Computed values

r2SCANh predicts that tetragonal In₃Ru (P4₂/mnm) (single point on the r2SCAN geometry) has a calculated Eg (direct) of 1.21 eV.
DFT-LDA predicts that claudetite (As₂O₃) (P2₁/c) has a calculated Eg (direct) of 3.73 eV. Experimentally, As2O3 (P21/c) has a band gap of 4.0 eV (monoclinic).
B3LYP predicts that fluorite CdF₂ (Fm3̄m) has a calculated Eg (direct) of 5.84 eV. When CdF2 (Fm-3m) is measured, the smallest direct gap is 8.4 eV.
CAM-B3LYP predicts that tetragonal OSTh (P4/nmm) (single point on the r2SCAN geometry) has a calculated Eg (direct) of 4.96 eV. Measurements on OSTh (P4/nmm) find a band gap of 2.22 eV (single crystal, single-crystal optical absorption).
RPBE gives monoclinic CrO₄Sr a calculated Eg (direct) of 2.78 eV.
DD-r2SCANH with spin-orbit coupling predicts that monoclinic B₃Cd₄LuO₁₀ (Cm) (single point on the r2SCAN geometry) has a calculated Eg (direct) of 5.22 eV.
HSEsol gives TaCl5 (C2/m) a calculated Eg (direct) of 4.09 eV.
LAK gives tetragonal BaFeO₁₀Si₄ (P4/ncc) a calculated Eg (direct) of 2.28 eV.
RPBE gives cubic double perovskite Ba₂MgO₆W a calculated Eg (direct) of 2.95 eV.
vdW-DF2 predicts that tetragonal Na₃PS₄ (P4̄2₁c) has a calculated Eg (direct) of 2.07 eV. Measurements on it find a band gap of 4.05 eV (powder, UV-vis diffuse reflectance).
G0W0@r2SCAN, plus r2SCAN's shift by spin-orbit coupling gives CsYHgSe3 (Cmcm) (on the r2SCAN+rVV10 structure) a calculated Eg (direct) of 2.74 eV. In the lab, CsYHgSe3 (Cmcm) shows a band gap of 2.54 eV (single crystal, (001) face, single-crystal optical absorption).
vdW-DF2 gives hexagonal K₂O₉Si₄ (P6₃/m) a calculated Eg (direct) of 4.80 eV.